Calculated properties

r2SCAN run on alpha-TeO₂ (P4₁2₁2, #92), (101) face, outermost layer Te, subsurface O finished: surface energy σ = 0.37 J m-2
HSE06 run on GaVO4 (C2/m), Si on Ga's site (remark: further charges may be stable) finished: E(0/+1) - E_VBM = 2.50 eV, E_CBM - E(0/+1) = 1.21 eV
r2SCAN run on chalcopyrite ZnSnP₂ (I4̄2d, #122), (001) face, outermost layer half a layer of P, subsurface ZnSn, from the bulk band edges finished: VBM depth below vacuum = 5.41 eV; vs experimental value: ZnSnP2 (I-42d): ionisation energy = 5.2 eV
r2SCAN with HSE06 band edges run on rhombohedral La₂MgNiO₆ (R3̄, #148) (remark: only lower bounds) finished: p-type doping limit above the VBM = 0.92 eV, E_C − E_F at the n-type dopability limit = 0.23 eV